- barium aluminum tantalate (Ba2AlTaO6) (Fm-3m, cubic): PBE theoretical direct band gap 3.558 eV
- H4NF Ih, -0.5% biaxial strain in the (0001) plane: r2SCAN V/N 10.1 Å³ per atom; vs observed: unstrained H4NF (P63mc): volume 10.17 Å³/atom (diffraction)
- As2Os2O7 (Fd-3m, cubic): PBEsol V/N 11.1 Å³ per atom
- WReS2Se2 (P-6m2, hexagonal), at 6 GPa: SCAN DOS spin polarization near EF 22.87 %, largest local spin magnetic moment μ_spin 0.535 Bohr magnetons
- NaBH8O7 (P-1, triclinic), +2% biaxial strain in the (001) plane: PBE+D3(BJ) elastic strain energy 0.612 meV atom⁻¹, mean biaxial stress (tension positive) 0.941 GPa
- Pb2ZnN2 (I4/mmm): MACE-MPA-0 (machine-learned potential) heat of formation 0.47 eV atom⁻¹
- AgLaO2 (R-3m): PBEsol (remark: doubtful) hole effective mass (harmonic mean over directions) 0.922 m₀
- CdSiNSb (P3m1, trigonal), +1.5% uniaxial strain along [1-100]: r2SCAN lowest ω_opt(Γ) (< 0 if imaginary) 68.83 cm-1
- HfMnC (I-4m2, tetragonal), on the lattice of NbMnC: PBEsol mean nearest-neighbour distance 2.020 Å, mean Hf-site bond distance (CN = 3) 2.130 Å
- Pd3Ru2PtSi3 (Amm2, orthorhombic): PBEsol heat of formation -0.56 eV atom⁻¹
- BZO (BaZrO3) (Pm-3m, cubic), on the lattice of BaMoO3: HSE06 theoretical direct band gap 5.089 eV; vs observed: unstrained BaZrO3 (cubic perovskite, Pm-3m): smallest direct gap 5.3 eV (Gamma-Gamma)
- HfTi2VO8 (Pmmm, orthorhombic), -1% uniaxial strain along [001]: PBE DOS spin polarization near EF 92.09 %, largest local spin magnetic moment μ_spin 1.008 Bohr magnetons, elastic strain energy 1.319 meV atom⁻¹, applied uniaxial stress (σ > 0 for tension) -3.826 GPa
- Ge2BiAsTe5 (P3m1, trigonal): rVV10 (remark: doubtful: the gap is so narrow that the bands may be inverted) hole effective mass (harmonic mean over directions) 0.050 m₀
- Rb2CuSbCl6 (Fm-3m, cubic): HSEsol theoretical VBM–CBM gap 1.57 eV
- γ′-Fe4C (Pm-3m), spins alternating (111) planes: PBE V/N 10.7 Å³ per atom
- TaVO4 (Cmmm, orthorhombic), +1.6% biaxial strain in the (001) plane: PBE cell length a 6.723 Å, length of lattice vector b 6.849 Å, cell parameter along the c axis 3.006 Å, ρ 7.100 g/cc, mean nearest-neighbour distance 2.013 Å, minimum distance from Ta to its nearest neighbors 2.010 Å